How well do first-principles methods describe CaCu3Ti4O12 (Im-3)?

Band gap. Experiment gives 1.27 eV (indirect). Calculations give 1.90 eV with r2SCAN+U, 3.23 eV with HSE06, 0.00 eV with LDA, 0.00 eV with WC, 1.23 eV with r2SCAN and 0.00 eV with PBEsol.

Electronic dielectric constant. In the lab it is 6.5 (perovskite-derived cubic, single crystal, infrared reflectivity fit). Calculations give 5.83 with HSE06, 5.83 with r2SCAN and HSE06 and 5.53 with r2SCAN shifted to the HSE06 gap.

Highest zone-center phonon (calculated without LO-TO splitting). In the lab it is 761 cm⁻¹ (powder, Raman scattering at room temperature) and 763.6 cm⁻¹ (powder, Raman scattering). Calculations give 731 cm⁻¹ with r2SCAN.

Direct gap. Experiment gives 2.2 eV (smallest direct gap, powder, optical absorption at room temperature). Calculations give 1.99 eV with r2SCAN+U, 3.33 eV with HSE06, 0.44 eV with PBEsol and 1.29 eV with r2SCAN.

Lattice constant a. In the lab it is 7.393 Å (cubic perovskite-related). Calculations give 7.46 Å with PBE and 7.371 Å with PBEsol.

Volume. Experiment gives 10.09 Å³/atom (diffraction), 10.01 Å³/atom (diffraction) and 10.15 Å³/atom (diffraction). Calculations give 10.13 Å³/atom with r2SCAN+U, 10.36 Å³/atom with SevenNet-0 (machine-learned potential), 10.03 Å³/atom with HSE06, 9.98 Å³/atom with PBEsol, 10.38 Å³/atom with PBE, 10.36 Å³/atom with PET-OMat-S (machine-learned potential) and 10.08 Å³/atom with r2SCAN.